Calculated properties

AlCr4Se8 in F-43m, No. 216 by r2SCAN → calculated energy gap 0.0 eV
BaSn2O3 in C2 by r2SCAN → calculated energy gap 2.0 eV
KGe3TaO9 in P-6c2, No. 188 by r2SCAN → calculated energy gap 4.4 eV
Mg(IO3)2 (magnesium iodate) in P2_1, No. 4 by r2SCAN → calculated energy gap 4.0 eV
BeZnGe2As4 in I-42m by r2SCAN → calculated energy gap 0.1 eV
glaserite-type tripotassium sodium diselenate by r2SCAN → calculated energy gap 4.7 eV
Nb3Ru in Pm-3n, No. 223 by r2SCAN → calculated energy gap 0.0 eV
Ti2Nb2C3 in C2/m, No. 12 by r2SCAN → calculated energy gap 0.0 eV
zincospiroffite (Zn2Te3O8) by r2SCAN → calculated energy gap 3.9 eV; vs experiment: band gap 3.75 eV (single crystal, optical absorption)
La2Hf2O5S2 in I4/mmm, No. 139 by r2SCAN → calculated energy gap 2.7 eV
BaAl(BO3)F2 in P63/m by r2SCAN → calculated energy gap 7.2 eV; vs experiment: BaAl(BO3)F2 (P-62c): optical gap 7.52 eV (UV absorption edge)
orthorhombic barium metaplumbate by r2SCAN → calculated energy gap 0.3 eV